FePt3Cd2 (P4/mmm), on the lattice of FePt3Zn2 / HSE12s / calculated VBM–CBM gap: 0.00 eV
C8H32N4O16P4 (I-4), at 2 GPa / r²SCAN+D3(BJ) / calculated VBM–CBM gap: 6.38 eV
rhombohedral CaPTeY (R3m, No. 160), fixed CaLaPTe cell / HSE12 / calculated VBM–CBM gap: 1.61 eV
bcc V, +2.25% [111] uniaxial strain / PBEsol / calculated VBM–CBM gap: 0.00 eV [experiment: unstrained V (Im-3m): band gap 0 eV (a metal, no gap)]
AgCu3Zn4 (P4/mmm), +1.5% uniaxial strain along [001] / HSE06 / calculated VBM–CBM gap: 0.00 eV
CsLiHgF6 (P312) / HSE06 / calculated VBM–CBM gap: 0.00 eV
trigonal Ge₂Si₇Sn₃ (P3m1, No. 156) / mTASK / calculated VBM–CBM gap: 0.95 eV
monoclinic Se₅Ti₃ (C2/c, No. 15) / MVS / calculated VBM–CBM gap: 0.00 eV
tetragonal Mo₆NbW (P4/mmm, No. 123) / HSE06 / calculated VBM–CBM gap: 0.00 eV
Pb2CdS2Se (Imm2), +1.5% shear strain between [001] and [100] / GLLB-SC / calculated VBM–CBM gap: 1.05 eV
monoclinic Ge₅NbSiTi₂ (C2, No. 5), at 2 GPa / r2SCAN / calculated VBM–CBM gap: 0.00 eV
SeOH2 (Pca21), at 6 GPa / MS2 / calculated VBM–CBM gap: 2.37 eV